compound  space group  system  functional  remark  result  experimental value
B4P2AsSb  P3m1  -  r²SCAN  doubtful: the gap is so narrow that the bands may be inverted  hole mass (harmonic mean over directions) 0.307 m_e  -
antifluorite Be2C  -  -  LAK  -  formation energy -0.3 eV per atom  formation enthalpy = -27.06 kcal/mol (298 K)
niobium molybdenum lead germanide (Nb3Mo3PbGe)  R3  -  GGA-PBEsol  -  volume 17 Å³ per atom  -
potassium aluminum telluride (KAlTe2)  P4_2/m  -3% biaxial strain in the (001) plane  GW (G0W0@r2SCAN)  -  calculated band gap 3.6 eV  -
lanthanum scandium oxide (LaScO3)  R-3c  -  MACE-MPA-0 (machine-learned potential)  -  volume 13 Å³ per atom  LaScO3 (Pnma): volume = 13.31 Å³/atom (diffraction)
TiSiO4  Cmmm  -  SCAN  -  mean electron effective mass 0.91 electron masses  -
PbMg2Se2Te  Immm  -  r²SCAN  -  mean electron effective mass 0.32 electron masses  -
WPt3Se8  C2/m  -  rev-vdW-DF2  -  density of states within about 0.4 eV of the Fermi level 0.403 states/eV per atom  -
cesium rubidium lead bromide (CsRbPb2Br6)  P4/mmm  +1.2% shear strain between [110] and [001]  HSE  -  calculated smallest direct gap 2.293 eV; energy relative to the unstrained cell 0.078 meV/atom; shear stress 0.050 GPa  -
scandium vanadium tantalum oxide (ScVTa2O8)  P2  +3% biaxial strain in the (001) plane  SCAN+rVV10  -  largest spin moment on one atom 1.834 μB  -
Cr2WCo5 intermetallic  Cmmm  -  GGA-PBEsol  without LO-TO splitting  highest zone-center phonon frequency 280 cm⁻¹  -
calcium magnesium sulfide (Ca2MgS3)  P-3m1  -  BLYP  -  volume 22 Å³ per atom  -
Ag2LiSbS4  I-42m  -  WC  doubtful: it includes the strain energy of another functional's geometry  formation energy -0.3 eV per atom  -
lead mercury sulfide (PbHg4S5)  I4/mmm  at 0.5 GPa  GGA-PBEsol  -  volume 21 Å³ per atom  -
magnesium gold phosphide (MgAuP)  P6_3/mmc  -  GGA-PBEsol  -  formation energy -0.3 eV per atom  -
K2MgCoH6  P-3m1  at 7.5 GPa  HSE  -  density of states within about 0.2 eV of the Fermi level 0.230 states/eV per atom  -
Cu3P2O8  P-1  -  GGA-PBEsol  not the ground state  bulk modulus 63 GPa  -
strontium bismuth sulfide (SrBi2S4)  Cmcm  -  SG4  doubtful: it includes the strain energy of another functional's geometry  energy relative to the R3m structure -212.0 meV/atom  -
UCo2Ni2Sn intermetallic  Imm2  +3.6% biaxial strain in the (100) plane  PET-OMat-S (machine-learned potential)  -  energy relative to the unstrained cell 24.62 meV/atom; mean in-plane stress, positive in tension 7.428 GPa  -
orthorhombic antiperovskite Ca3SiO  Pnma  -2.25% uniaxial strain along [100], other dimensions held  r²SCAN  -  calculated band gap 0.3 eV  unstrained Ca3SiO (Pnma): band gap = 0.87 eV (powder, diffuse reflectance)
barium lanthanum tantalum oxide (Ba2LaTaO6)  R-3  at 6 GPa  r²SCAN  -  mean electron effective mass 0.84 electron masses  -
PbCdF4  P4/mmm  -  r²SCAN  -  calculated smallest direct gap 4.204 eV  -
zinc tantalum oxide (ZnTa2O6)  C2  -1.2% biaxial strain in the (001) plane  r²SCAN  -  lattice constant a 9.827 Å; lattice constant b 3.804 Å; lattice constant c 6.388 Å; density 7.850 g/cm³; mean distance to the nearest neighbour 1.879 Å; shortest distance from O to its first shell of neighbours 1.804 Å  -
tin platinum sulfide (Sn2PtS6)  C2/m  -1.5% biaxial strain in the (001) plane  DD-r2SCANH  -  calculated smallest direct gap 2.498 eV  -